Task: estimate the PBEsol result for rock-salt CdO.
Answer: second-order elastic constant C13 114.6 GPa, second-order elastic constant C33 206.7 GPa and second-order elastic constant C44 49.44 GPa

Task: estimate the PBEsol result for ordered ZnS0.6Se0.4 (space group I-4m2, No. 119).
Answer: second-order elastic constant C13 59.71 GPa, second-order elastic constant C33 98.50 GPa, second-order elastic constant C44 44.03 GPa, Poisson's ratio from the Hill-averaged bulk and shear moduli 0.308, aggregate compressional wave velocity VP 4.950 km s⁻¹ and transverse sound velocity vt of the polycrystalline aggregate 2.606 km s⁻¹

Task: estimate the PW91 result for TiWCN (space group R3m, No. 160).
Answer: second-order elastic constant C13 191.6 GPa, second-order elastic constant C33 506.6 GPa, second-order elastic constant C44 160.3 GPa, Poisson's ratio from the Hill-averaged bulk and shear moduli 0.263, aggregate compressional wave velocity VP 7.050 km s⁻¹ and transverse sound velocity vt of the polycrystalline aggregate 4.001 km s⁻¹

Task: estimate the PBEsol result for Cd3Zn3S5Se (space group P3m1, No. 156).
Answer: second-order elastic constant C13 45.80 GPa, second-order elastic constant C33 119.6 GPa, second-order elastic constant C44 18.87 GPa, Poisson's ratio from the Hill-averaged bulk and shear moduli 0.348, aggregate compressional wave velocity VP 4.502 km s⁻¹ and transverse sound velocity vt of the polycrystalline aggregate 2.176 km s⁻¹

Task: estimate the PBE+D3(BJ) result for Li3SI (space group R3, No. 146).
Answer: second-order elastic constant C13 20.55 GPa, second-order elastic constant C33 56.45 GPa, second-order elastic constant C44 9.14 GPa, Poisson's ratio from the Hill-averaged bulk and shear moduli 0.300, aggregate compressional wave velocity VP 4.076 km s⁻¹ and transverse sound velocity vt of the polycrystalline aggregate 2.177 km s⁻¹

Q: What does PBEsol give for Mg2SnSiO6 (space group R3)?
A: The second-order elastic constant C13 is 74.29 GPa, the second-order elastic constant C33 is 257.4 GPa, the second-order elastic constant C44 is 80.10 GPa, the Poisson's ratio from the Hill-averaged bulk and shear moduli is 0.258, the aggregate compressional wave velocity VP is 7.785 km s⁻¹ and the transverse sound velocity vt of the polycrystalline aggregate is 4.444 km s⁻¹.

Task: estimate the PBE result for wurtzite AlSb.
Answer: second-order elastic constant C13 23.17 GPa, second-order elastic constant C33 104.5 GPa, second-order elastic constant C44 22.95 GPa, Poisson's ratio from the Hill-averaged bulk and shear moduli 0.261, HV (empirical estimate) 4.255 GPa and aggregate compressional wave velocity VP 4.617 km s⁻¹
Experiment gives AlSb (F-43m) a Knoop hardness of 4 GPa and a longitudinal speed of sound of 4.91 km/s. Experiment gives AlSb (zincblende, F-43m) a Poisson's ratio of 0.33.

Task: estimate the GFN1-xTB (tight binding) result for B6N5P (space group R32).
Answer: second-order elastic constant C13 6.24 GPa, second-order elastic constant C33 19.56 GPa and second-order elastic constant C44 3.88 GPa

Q: What does PBE give for Ge5Sn7 (space group P3m1)?
A: The second-order elastic constant C13 is 18.63 GPa, the second-order elastic constant C33 is 99.27 GPa and the second-order elastic constant C44 is 21.34 GPa.

Q: What does PBE+D3(BJ) give for ordered InSe0.75S0.25 (space group P3m1, No. 156)?
A: The second-order elastic constant C13 is 13.29 GPa, the second-order elastic constant C33 is 39.76 GPa and the second-order elastic constant C44 is 9.35 GPa.

Q: What does GFN1-xTB (tight binding) give for ordered Ge0.1Si0.9 (space group I-4, No. 82)?
A: The second-order elastic constant C13 is 60.02 GPa, the second-order elastic constant C33 is 126.7 GPa, the second-order elastic constant C44 is 56.02 GPa, the Poisson's ratio from the Hill-averaged bulk and shear moduli is 0.267, the HV (empirical estimate) is 6.864 GPa and the aggregate compressional wave velocity VP is 7.667 km s⁻¹.

Q: What does PBE+D3(BJ) give for ordered In0.5Ga0.5S (space group P-6m2, No. 187)?
A: The second-order elastic constant C13 is 12.08 GPa, the second-order elastic constant C33 is 37.94 GPa and the second-order elastic constant C44 is 10.44 GPa.

Q: What does PBE+D3(BJ) give for ordered In0.25Ga0.75Se (space group P3m1, No. 156)?
A: The second-order elastic constant C13 is 11.93 GPa, the second-order elastic constant C33 is 35.81 GPa, the second-order elastic constant C44 is 10.21 GPa and the Poisson's ratio from the Hill-averaged bulk and shear moduli is 0.252.

Task: estimate the GFN1-xTB (tight binding) result for B2NP (space group R3m, No. 160).
Answer: second-order elastic constant C13 94.00 GPa, second-order elastic constant C33 579.8 GPa, second-order elastic constant C44 161.2 GPa, Poisson's ratio from the Hill-averaged bulk and shear moduli 0.184, HV (empirical estimate) 25.79 GPa and aggregate compressional wave velocity VP 11.97 km s⁻¹

Q: What does PBEsol give for Al2PAs (space group R3m)?
A: The second-order elastic constant C13 is 42.19 GPa, the second-order elastic constant C33 is 153.4 GPa, the second-order elastic constant C44 is 37.42 GPa, the Poisson's ratio from the Hill-averaged bulk and shear moduli is 0.273, the HV (empirical estimate) is 6.414 GPa and the aggregate compressional wave velocity VP is 6.659 km s⁻¹.

Task: estimate the vdW-DF-C09 result for Mg3P2 (space group P-3m1, No. 164).
Answer: second-order elastic constant C13 33.10 GPa, second-order elastic constant C33 96.54 GPa, second-order elastic constant C44 35.19 GPa, Poisson's ratio from the Hill-averaged bulk and shear moduli 0.283, aggregate compressional wave velocity VP 6.801 km s⁻¹ and transverse sound velocity vt of the polycrystalline aggregate 3.738 km s⁻¹

Task: estimate the PBE result for ordered Cd0.2Zn0.8S0.2Se0.8 (space group R3m, No. 160).
Answer: second-order elastic constant C13 36.13 GPa, second-order elastic constant C33 98.18 GPa, second-order elastic constant C44 16.51 GPa, Poisson's ratio from the Hill-averaged bulk and shear moduli 0.337, aggregate compressional wave velocity VP 4.065 km s⁻¹ and transverse sound velocity vt of the polycrystalline aggregate 2.017 km s⁻¹

Q: What does PBE+D3(BJ) give for TiSSe (space group P3m1, No. 156)?
A: The second-order elastic constant C13 is 14.94 GPa, the second-order elastic constant C33 is 52.98 GPa and the second-order elastic constant C44 is 20.24 GPa.

Task: estimate the PBEsol result for SrCdF4 (space group P4/nmm, No. 129).
Answer: second-order elastic constant C13 58.81 GPa, second-order elastic constant C33 155.3 GPa, second-order elastic constant C44 18.52 GPa, Poisson's ratio from the Hill-averaged bulk and shear moduli 0.357, aggregate compressional wave velocity VP 4.915 km s⁻¹ and transverse sound velocity vt of the polycrystalline aggregate 2.315 km s⁻¹

Task: estimate the PBEsol result for α-Sc.
Answer: second-order elastic constant C13 29.74 GPa, second-order elastic constant C33 106.1 GPa, second-order elastic constant C44 32.36 GPa, Poisson's ratio from the Hill-averaged bulk and shear moduli 0.250, aggregate compressional wave velocity VP 5.720 km s⁻¹ and transverse sound velocity vt of the polycrystalline aggregate 3.302 km s⁻¹
As measured, it has a C13 of 29.4 GPa (295 K, measured values compiled by Hearmon), a C33 of 106.2 GPa (single crystal, 300 K), a C44 of 27.7 GPa (α, hcp, 300 K), a Poisson's ratio of 0.279 (hcp, α, 298 K), a longitudinal speed of sound of 5.57 km/s and a transverse speed of sound of 3.07 km/s (polycrystal, transducer transit time).

Task: estimate the vdW-DF-C09 result for GaBP2 (space group P3m1, No. 156).
Answer: second-order elastic constant C13 38.25 GPa, second-order elastic constant C33 296.1 GPa, second-order elastic constant C44 62.15 GPa, Poisson's ratio from the Hill-averaged bulk and shear moduli 0.206, HV (empirical estimate) 11.72 GPa and aggregate compressional wave velocity VP 7.533 km s⁻¹

Q: What does PBEsol give for YAlN2 (space group P3m1, No. 156)?
A: The second-order elastic constant C13 is 113.8 GPa, the second-order elastic constant C33 is 206.1 GPa, the second-order elastic constant C44 is 35.06 GPa, the Poisson's ratio from the Hill-averaged bulk and shear moduli is 0.360, the aggregate compressional wave velocity VP is 6.779 km s⁻¹ and the transverse sound velocity vt of the polycrystalline aggregate is 3.167 km s⁻¹.

Q: What does AM05 give for Al3As2Sb (space group I-4m2, No. 119)?
A: The second-order elastic constant C13 is 47.12 GPa, the second-order elastic constant C33 is 94.39 GPa and the second-order elastic constant C44 is 44.76 GPa.

Q: What does r²SCAN give for ordered Cd0.5Hg0.5BeS2 (space group P3m1, No. 156)?
A: The second-order elastic constant C13 is 46.77 GPa, the second-order elastic constant C33 is 182.0 GPa, the second-order elastic constant C44 is 25.15 GPa, the Poisson's ratio from the Hill-averaged bulk and shear moduli is 0.319, the aggregate compressional wave velocity VP is 4.702 km s⁻¹ and the transverse sound velocity vt of the polycrystalline aggregate is 2.424 km s⁻¹.